BaLa2O4 in Fd-3m | PBEsol (remark: without LO-TO splitting) | top zone-centre optical mode: 482 cm-1
ZrCoNiZn in F-43m | PBEsol (remark: without LO-TO splitting) | top zone-centre optical mode: 233 cm-1
PbZnSSe in P3m1 | PET-OMat-S (machine-learned potential) (remark: without LO-TO splitting) | top zone-centre optical mode: 296 cm-1
Bi2O2S in P-3m1, -2% biaxial strain in the (0001) plane | r2SCAN (remark: without LO-TO splitting) | top zone-centre optical mode: 388 cm-1
Li2CaTiO4 in I-42m | r2SCAN (remark: without LO-TO splitting) | top zone-centre optical mode: 723 cm-1
PbSnSe2 in P4/mmm, +1.6% (001) biaxial strain | LDA (remark: without LO-TO splitting) | top zone-centre optical mode: 107 cm-1
BaGa3Al4 in P4/mmm | PBEsol (remark: without LO-TO splitting) | top zone-centre optical mode: 331 cm-1
SbB3As4 in P-4m2 | HSE06 (remark: without LO-TO splitting) | top zone-centre optical mode: 747 cm-1
beta-molybdenum monoboride in Cmcm | HSE06 (remark: without LO-TO splitting) | top zone-centre optical mode: 695 cm-1
Ca2GeTe2F2 in P-4m2 | PBEsol+SOC (remark: without LO-TO splitting) | top zone-centre optical mode: 289 cm-1
MoPt in Pmma | AM05 (remark: without LO-TO splitting) | top zone-centre optical mode: 229 cm-1
La3Bi6SbAs2 in C2/m | r2SCAN (remark: without LO-TO splitting) | top zone-centre optical mode: 132 cm-1
SrCO3 in R3m, +2% uniaxial strain along [1-100], other dimensions held | BEEF-vdW (remark: without LO-TO splitting) | top zone-centre optical mode: 1389 cm-1; vs lab value: unstrained SrCO3 (Pnma): highest zone-centre phonon = 1546 cm⁻¹ (298 K, Raman spectroscopy)
LiGaSSe in I212121, -3% (010) biaxial strain | SevenNet-0 (machine-learned potential) (remark: without LO-TO splitting) | top zone-centre optical mode: 317 cm-1
Mg2CdZnS4 in Amm2 | r2SCAN (remark: without LO-TO splitting) | top zone-centre optical mode: 362 cm-1
silver(II) sulfate in P-1, +1.5% (010) biaxial strain | PET-OMAD-S (machine-learned potential) (remark: without LO-TO splitting) | top zone-centre optical mode: 1071 cm-1; vs lab value: unstrained AgSO4 (beta, monoclinic CuSO4-related, P21/c): highest zone-centre phonon = 1184 cm⁻¹ (powder, Raman spectroscopy)
Ba2BiSbO6 in R-3, +2% biaxial (0001) strain at constant perpendicular cell length | r2SCAN (remark: without LO-TO splitting) | top zone-centre optical mode: 644 cm-1
Ga2Al4PNAs4 in Cm, +1.5% shear strain between [001] and [010] | PET-MAD-S 1.6 (machine-learned potential) (remark: without LO-TO splitting) | top zone-centre optical mode: 593 cm-1
WC-type molybdenum phosphide, -3% (11-20) biaxial strain | HSE06 (remark: without LO-TO splitting) | top zone-centre optical mode: 453 cm-1; vs lab value: unstrained MoP (P-6m2): highest zone-centre phonon = 409 cm⁻¹ (single crystal, Raman at room temperature)
ZrSn3S7Se in R3m | PET-OMat-S (machine-learned potential) (remark: without LO-TO splitting) | top zone-centre optical mode: 305 cm-1
SrPbSeO6 in P312, in the unit cell of SrPbTeO6 | r2SCAN (remark: without LO-TO splitting) | top zone-centre optical mode: 635 cm-1
YHfNi4Ga2 in P-6m2 | SevenNet-l3i5 (machine-learned potential) (remark: without LO-TO splitting) | top zone-centre optical mode: 235 cm-1
BaBi2Al2O7 in R32 | r2SCAN (remark: without LO-TO splitting) | top zone-centre optical mode: 939 cm-1
CsHF in C2/m | r2SCAN (remark: without LO-TO splitting) | top zone-centre optical mode: 4234 cm-1